First-principles data

Task: estimate the r2SCANh result for YNiSi3 (space group Cmmm).
Answer: unit cell dimension a 3.916 Å, b lattice parameter 20.892 Å and c-axis lattice parameter 3.946 Å
Experiment gives YNiSi3 (Cmmm) a = 3.93, b = 21.021, c = 3.96 Å (single crystal, single-crystal X-ray diffraction, on the paper's own axes).

Task: estimate the BEEF-vdW result for BrInSb<sub>2</sub>Se<sub>4</sub> (space group C2/m).
Answer: unit cell dimension a 21.682 Å, b lattice parameter 4.092 Å, c-axis lattice parameter 12.594 Å and angle between the a and c axes 119.62 deg
Experiment gives it a = 20.772, b = 4.002, c = 11.939 Å (293 K, X-ray diffraction, on the paper's own axes).